Calculated properties

Task: estimate the DFT-LDA result for tetragonal InPS4 [I-4].
Answer: GH 14.32 GPa, polycrystalline Young's modulus (Hill) 36.59 GPa, elastic modulus C11 44.25 GPa, elastic modulus C12 10.09 GPa and elastic modulus C13 25.69 GPa
As measured, it has a C11 of 43.68 GPa (Brillouin scattering), a C12 of 9.02 GPa (Brillouin scattering) and a C13 of 23.8 GPa (Brillouin scattering).

Q: What does PBE+U give for orthorhombic KFeVF6 [Imma]?
A: The a is 7.235 angstrom, the b lattice parameter is 7.653 angstrom and the lattice constant c is 10.65 angstrom.

Q: What does rev-vdW-DF2 give for monoclinic TiGeO4 [P21/c] (-4.5% uniaxial strain along [100])?
A: The calculated lowest direct band-gap energy E_dir is 1.618 eV.

Task: estimate the DFT (PBE) result for tetragonal TaNbRu2 [I4/mmm] (at 2.5 GPa).
Answer: a 4.312 angstrom, lattice constant c 6.802 angstrom, mass density 12.50 g/cm^3, mean NN distance 2.746 angstrom, min. Nb–1NN distance 2.746 angstrom and longest Nb–neighbour distance in the first coordination sphere 3.401 angstrom

Task: estimate the DFT (PBE) result for CoCu [C2/m] (-1.6% uniaxial strain along [100]).
Answer: total magnetic moment per atom 0.79 μ_B/atom

Q: What does DFT (PBEsol) give for alpha-Ti [P63/mmc]?
A: The elastic modulus C13 is 82.09 GPa, the elastic modulus C33 is 199.6 GPa, the elastic modulus C44 is 41.80 GPa, the Poisson's ratio (Voigt–Reuss–Hill average) is 0.332, the polycrystalline longitudinal elastic wave velocity vl is 6.123 km/s and the polycrystalline transverse sound velocity is 3.072 km/s.
In experiments on Ti (P63/mmc), the C13 is 69 GPa (hcp, single crystal, 298 K), the C33 is 181 GPa (hcp alpha, single crystal, ultrasonic), the C44 is 46.7 GPa (hcp), the Poisson's ratio is 0.321 (293 K), the longitudinal speed of sound is 6.16 km/s and the transverse speed of sound is 3125 m/s (298 K).

Task: estimate the PET-OMat-S (machine-learned potential) result for orthorhombic FeTeSe [Pmn21] (remark: without LO-TO splitting).
Answer: ω_max(Γ) 275 cm⁻¹

Q: What does DFT (PBE) give for orthorhombic MgZn2S3 [Pmm2]?
A: The calculated bandgap is 2.33 eV.